First-principles data

Measurements on GdFe2 (Fd-3m) find a formation enthalpy of -34.79 kJ/mol (298 K, solution calorimetry in molten Al). DFT-PBEsol predicts that C15 GdFe2 has a formation energy of -0.1 eV per atom.
When YbAs (Fm-3m) is measured, the formation enthalpy is -61.8 kcal/mol (NaCl structure). DFT-HSE06 predicts that NaCl-type ytterbium arsenide has a formation energy of -1.1 eV per atom.